Computed values

DFT (r2SCAN) run on VFeB2 (space group Pmma) finished: bulk modulus B = 268 GPa
r2SCAN+U run on SrMg2Mo3O12 (space group R-3c) finished: magnetic moment = 0.00 Bohr magnetons per atom
DFT (r2SCAN) run on rhombohedral NiTiF₆ (space group R3̄) finished: heat of formation = -3.15 eV per atom
DFT-PBE run on orthorhombic ScNi₂Al₅ (space group Immm) finished: computed band gap = 0.00 eV
hybrid DFT (HSE06) run on triclinic PtScF₆ (space group P1̄) finished: computed smallest direct gap = 3.05 eV
r2SCAN+U run on trigonal KNi₂AsO₆ (space group P312) finished: heat of formation = -1.38 eV per atom
DFT-PBE run on TiCl4 (space group I-42m), no spin finished: computed band gap = 3.43 eV
DFT-PBE run on cubic ordered KI₀.₇₅Cl₀.₂₅ (space group Pm3̄m) finished: magnetic moment = 0.00 Bohr magnetons per atom
HSE06+D3 run on rhombohedral LuCl₃ (space group R3̄) finished: computed smallest direct gap = 6.56 eV, density ρ = 4.18 g/cc, energy relative to competing phases = -1164 meV atom⁻¹; vs experimental value: LuCl3 (monoclinic, C2/m): density 3.98 g/cm³ (298 K, X-ray density)
r2SCAN+U run on rhombohedral CdNiCo₃O₈ (space group R3̄m) finished: mean atomic volume = 11.8 A^3/atom
DFT-PBE run on monoclinic RbCrCl₃ (space group C2/c) finished: density ρ = 2.85 g/cc, energy relative to competing phases = 56 meV atom⁻¹, cohesive energy (E_coh) = 3.26 eV per atom
hybrid DFT (HSE06) run on LiOsWO6 (space group P-421m) finished: electronic band gap at the HSE06 level = 1.66 eV
DFT (r2SCAN) run on orthorhombic Cs₃As (space group Cmcm) finished: density ρ = 4.48 g/cc, energy relative to competing phases = 16 meV atom⁻¹, cohesive energy (E_coh) = 1.63 eV per atom
DFT (r2SCAN) run on monoclinic K₃ErO₃ (space group C2/m) finished: heat of formation = -2.16 eV per atom
hybrid DFT (HSE06) run on La3ScO6 (space group R-3) finished: magnetic moment = 0.00 Bohr magnetons per atom
hybrid DFT (HSE06) run on hexagonal RhSCl (space group P6₃mc) finished: computed smallest direct gap = 2.75 eV
DFT-PBE run on HfWSiO7 (space group P63mc) finished: magnetic moment = 0.00 Bohr magnetons per atom
r2SCAN+rVV10 run on Pd2SeS4 (space group Cmcm) finished: heat of formation = -0.23 eV per atom
DFT (r2SCAN) run on orthorhombic RbNbO₃ (space group Imma) finished: density ρ = 2.24 g/cc, energy relative to competing phases = 109 meV atom⁻¹, cohesive energy (E_coh) = 5.76 eV per atom
r2SCAN linear response run on monoclinic Sr₄Mn₇As₆Se₂ (space group Cm), transition: Néel finished: θ_CW (linear response) = -1349 K
r2SCAN+rVV10 run on orthorhombic AgTaS₃ (space group Cmcm) finished: magnetic moment = 0.00 Bohr magnetons per atom
DFT (r2SCAN) run on YCo2B6 (space group Immm) finished: mean atomic volume = 8.8 A^3/atom
r2SCAN+rVV10 run on Rb2GeBr6 (space group Fm-3m) finished: magnetic moment = 0.00 Bohr magnetons per atom
r2SCAN+rVV10 run on TlAlAs2O6 (space group P-3) finished: mean atomic volume = 14.1 A^3/atom
DFT (r2SCAN) run on rhombohedral MgNi₄Al₃ (space group R3̄m) finished: heat of formation = -0.54 eV per atom
r2SCAN+rVV10 run on trigonal LiPdRuF₆ (space group P312) finished: mean atomic volume = 11.8 A^3/atom
r2SCAN+U run on cubic Sr₂CrVO₆ (space group Fm3̄m) finished: largest local moment = 2.26 Bohr magnetons, magnetization = 0.00 T, lowest energy among non-FM spin configurations, referenced to FM = -56 meV per magnetic atom
DFT (r2SCAN) run on L12 ScAl₃ finished: heat of formation = -0.48 eV per atom; vs experimental value: formation enthalpy -174 kJ/mol (L12 ordered cubic, 300 K)
r2SCAN+D4 run on demicheleite-(Cl) (BiSCl) (space group Pnma) finished: mean atomic volume = 26.1 A^3/atom; vs experimental value: volume 25.79 Å³/atom (diffraction)
HSEsol run on RbAuI3 (space group I4/mmm) finished: computed band gap = 0.96 eV; vs experimental value: RbAuI3 (distorted double perovskite, monoclinic, C2/m): band gap 1.11 eV (powder absorption spectroscopy)
DFT (r2SCAN) run on orthorhombic KBaRuO₄ (space group Cmcm) finished: magnetic moment = 0.00 Bohr magnetons per atom
DFT (r2SCAN) run on NdPt2Zn4 (space group P42/mnm) finished: density ρ = 10.95 g/cc, energy relative to competing phases = -25 meV atom⁻¹, total DOS at the Fermi energy = 0.38 per eV per atom